First-principles data

With GFN1-xTB (tight binding), we obtain for B₇InP₈ (space group #25) (pressurized to 3 GPa) (remark: doubtful: it relaxed to a cell whose proportions differ from the given one's by over 8%) an average DOS within approximately ±0.4 eV of the Fermi level of 0.107 states/eV per atom. Calculations on orthorhombic N₂SiZn with DFT (PBE) yield a directional harmonic mean hole mass ⟨1/m_h*⟩⁻¹ of 1.196 m_e. Calculations on LiSb₂ (lithium antimonide) (space group #205) with DFT (PBE) yield an average DOS within approximately ±0.4 eV of the Fermi level of 0.660 states/eV per atom. Calculations on Al₂Ga₂GeO₈ (space group #8) (ε_[001] = -1%, uniaxial) with SevenNet-l3i5 (machine-learned potential) yield a mean atomic volume of 10.7 Å³ per atom. With PET-MAD-S 1.6 (machine-learned potential), we obtain for LuSc₂AlN₄ (lutetium scandium aluminum nitride) (space group #119) a lowest zone-centre optic mode frequency (negative when imaginary) of -155.4 cm-1. Calculations on Ba₂NbO₆P (space group #123) with MACE-MPA-0 (machine-learned potential) (remark: doubtful: it relaxed to a cell whose proportions differ from the given one's by over 8%) yield a formation energy of -2.44 eV atom⁻¹. With DFT (PBE), we obtain for intermetallic MnCo₂Ni (space group #51) (ε_[010] = +1%, uniaxial) an a-axis length of 4.964 Å, a b of 3.574 Å, a unit-cell parameter c of 4.988 Å, a D_calc of 8.687 g/cm^3, a nearest-neighbor distance averaged over all atoms of 2.472 Å and a shortest bond length from Mn to its first coordination sphere of 2.462 Å. Calculations on B₄GaN₃P₂ (space group #160) with DFT (PBEsol) yield a formation energy of -0.41 eV atom⁻¹. With RPBE, we obtain for Li2CuBi (space group Fm-3m) a lowest zone-centre optic mode frequency (negative when imaginary) of 33.30 cm-1. Calculations on WTiSi₂ (tungsten titanium silicide) (space group #44) (ε_[001] = +0.5%, uniaxial) with DFT (PBEsol) yield an average DOS within approximately ±0.2 eV of the Fermi level of 0.368 states/eV per atom, a mean carrier speed at the Fermi energy of 5.124 10⁵ m/s, an E_strain of 0.163 meV atom⁻¹ and a stress along the uniaxial loading direction (positive for tension) of 0.865 GPa. With DFT (PBEsol), we obtain for Zn4Se3Te (space group P3m1) a directional harmonic mean hole mass ⟨1/m_h*⟩⁻¹ of 0.241 m_e. With HSE06@PBE, we obtain for anatase HfO₂ (biaxially strained by -1% in the (001) plane) a theoretical smallest valence-to-conduction band gap at the same k-point of 6.695 eV. When unstrained HfO2 (monoclinic, P21/c) is measured, the smallest direct gap is 5.61 eV (powder, 300 K, diffuse reflectance).